DFT results

## iron monoboride (Cmcm)
HSE06 results
N(E) within ~0.2 eV of E_F: 0.302 states/eV per atom
spin polarisation near the Fermi level: -13.95 %
highest spin magnetic moment among all atomic sites: 2.839 μ_B
measured: FeB (Pnma): ordered moment 1.1 μB (for Fe, 4 K, magnetisation)

## ZrTiZnGa (I-4m2)
r²SCAN results
N(E) within ~0.2 eV of E_F: 0.755 states/eV per atom
avg. Fermi velocity v_F: 3.277 10⁵ m/s
Drude plasma energy ħω_p averaged over directions: 3.490 eV
ab-plane unscreened plasma frequency: 3.925 eV
free-carrier plasma energy in the c direction: 2.392 eV
orientation-averaged ρλ product: 14.22 10⁻¹⁶ Ω m²

## V5Sn (Cmmm)
r²SCAN results
N(E) within ~0.2 eV of E_F: 0.864 states/eV per atom

## HfIr2Ga (I4/mmm), -0.8% biaxial strain in the (001) plane
HSE03+SOC results
N(E) within ~0.2 eV of E_F: 0.203 states/eV per atom
avg. Fermi velocity v_F: 9.522 10⁵ m/s
E_strain: 2.080 meV per atom
average of the two in-plane principal stresses (tension taken as positive): -2.756 GPa

## HfRuIrIn (F-43m)
r2SCAN+rVV10 results
N(E) within ~0.2 eV of E_F: 0.108 states/eV per atom

## L12 PtNi3, biaxially strained by +1% in the (110) plane
SCAN results
N(E) within ~0.2 eV of E_F: 0.682 states/eV per atom
avg. Fermi velocity v_F: 4.080 10⁵ m/s
spin polarisation near the Fermi level: -51.50 %
highest spin magnetic moment among all atomic sites: 0.993 μ_B

## Si5C3 (R3m)
r²SCAN results
N(E) within ~0.2 eV of E_F: 0.151 states/eV per atom

## ScZr2Mg (I-4m2)
vdW-DF results
N(E) within ~0.2 eV of E_F: 1.204 states/eV per atom
avg. Fermi velocity v_F: 2.402 10⁵ m/s